Computed values

MgCu₂Zn₄ (space group R-3m)
functional: PBEsol+D3(BJ)
density of states within about 0.2 eV of the Fermi level: 0.193 states/eV per atom

NaLiZnSe2 (space group C2/m)
functional: PET-MAD-S 1.6 (machine-learned potential)
volume: 22.2 Å³/atom

YRhBC (space group P4/nmm), Si_{C} center, 1 of 8 replaced
functional: r2SCAN
lattice constant a: 3.759 Å
lattice constant c: 7.783 Å
mean distance from the doped site to its nearest neighbour: 1.993 Å
change in volume per atom: 3.924 %

Cd₃Zn₃S₂Te₂Se₂ (space group Pm)
functional: r2SCAN
mean distance from Se to its 4 nearest neighbours: 2.587 Å
mean distance from Te to its 4 nearest neighbours: 2.712 Å

Fe2PdNi (space group I4/mmm), (100) surface, 9.0 Å film
functional: rMS-RPBEl
density of states within about 0.2 eV of the Fermi level: 0.771 states/eV per atom
spin polarisation near the Fermi level: -63.75 %
largest spin moment on one atom: 3.147 μB

CaCu₈As₄ (space group I4/m)
functional: HSE06
calculated band gap: 0.00 eV

MgZrAl, (10-10) film, about 14 Å thick, orientation given in the ordered crystal's axes, with silicon in place of the outermost aluminum
functional: PBEsol
calculated band gap: 0.00 eV

Si₂SeS (space group P1)
functional: HSE06
calculated band gap: 0.91 eV

YAgSi (space group Pnma)
functional: v2-sregTM
density of states within about 0.4 eV of the Fermi level: 0.243 states/eV per atom

MnBi₂Te₄ (space group P-1)
functional: PBEsol
remark: not the ground state
largest spin moment on one atom: 4.247 μB
expt.: MnBi2Te4 (R-3m): ordered moment 4.04 μB (for Mn, 10 K, neutron powder diffraction)

Cs2IrFCl5 (space group I4mm)
functional: PBEsol
lowest optical phonon at the zone centre (negative if imaginary): 14.88 cm⁻¹

Ba₈ZnGa₂ (space group C2/m), (110) face, 11.0 Å thick layer
functional: PBEsol
surface energy: 0.48 J/m2

RbC3O3 (space group C2/m)
functional: HLE17
calculated widest gap near the Fermi level: 3.179 eV
calculated gap between filled and empty levels: 1.282 eV

tetragonal chromium monoboride (space group I4₁/amd)
functional: PBEsol
volume: 8.1 Å³/atom
expt.: CrB (Cmcm): volume 8.50 Å³/atom (diffraction)

TaMo3Ge7Si (space group Pm), neutral Ge vacancy (next to 5 Ge and 5 Mo), 24-atom cell, from the pure elements
functional: MACE-MPA-0 (machine-learned potential)
formation energy: 1.94 eV

Ba₃Ir₄In₄ (space group I-42m), neutral V_{Ir} center, 33 atoms per supercell
functional: HSE06
density of states within about 0.4 eV of the Fermi level: 0.531 states/eV per atom

Y₂Au₃Ga₄Al (space group C222), Zr_{Y} center, 1 of 6 replaced
functional: r²SCAN+SOC
remark: doubtful: it includes the strain energy of another functional's geometry
substitution energy: 1.35 eV

ScTiNi₄Ga₂ (space group P-6m2)
functional: SCAN+rVV10
density of states within about 0.4 eV of the Fermi level: 0.640 states/eV per atom

ScZrBi (space group I4/mmm), neutral Bi interstitial, 30-atom cell, from the pure elements
functional: BEEF-vdW
remark: doubtful: it includes the strain energy of another functional's geometry
formation energy: 3.24 eV

InGa4N5 (space group Imm2), neutral Ga vacancy (site 2 of 2), 30-atom cell
functional: HSE06
remark: doubtful
calculated widest gap near the Fermi level: 0.884 eV
expt.: InGa4N5 (alloy, P63mc): band gap 2.66 eV (film, 45 nm, band-edge photoluminescence peak)

AuAlS2 (space group P42/m), (101) surface, 4.2 Å film
functional: PBEsol
surface energy: 0.41 J/m2

Fe₂PtB₂ (space group P4/mbm)
functional: PBEsol
formation energy: -0.23 eV/atom

dititanium carbide (space group P-3m1)
functional: HSE06
calculated band gap: 0.00 eV

VMo₃Ga₂C₂ (space group P3m1), neutral C_{Ga} center (next to 6 Ga and 6 Mo), 32-atom supercell, referenced to the pure elements
functional: HSE06
remark: doubtful: it includes the strain energy of another functional's geometry
formation energy: 3.73 eV

Ag₄CuAl₃ (space group P2/m), (110) face, 4.9 Å thick layer
functional: HSEsol
remark: doubtful: it includes the strain energy of another functional's geometry
surface energy: 0.88 J/m2

NaBC (space group P6₃/mmc), (11-20) face, 4.2 Å thick layer
functional: r2SCAN
electron affinity: 2.49 eV

IrNiGe₂ (space group Pmc2₁), (010) face, 11.9 Å thick layer
functional: r2SCAN
surface energy: 2.38 J/m2

LaCoGeN (space group P4/nmm)
functional: r2SCAN
formation energy: -0.87 eV/atom

RbNaHg₂Br₆ (space group R-3)
functional: HSE06
electron effective mass: 0.49 m_e

SrGa5 (space group P6/mmm)
functional: PET-OMAD-S (machine-learned potential)
lowest optical phonon at the zone centre (negative if imaginary): 61.38 cm⁻¹

CdSbO₂F (space group P2₁/m), sheet, 2-layer stack
functional: TASK
ionization potential: 6.29 eV

Sn₅Ge₇ (space group P2), neutral V_{Sn} center (site 2 of 4), 24-atom supercell, Sn-rich conditions
functional: HSE06
remark: doubtful: it includes the strain energy of another functional's geometry
formation energy: 2.87 eV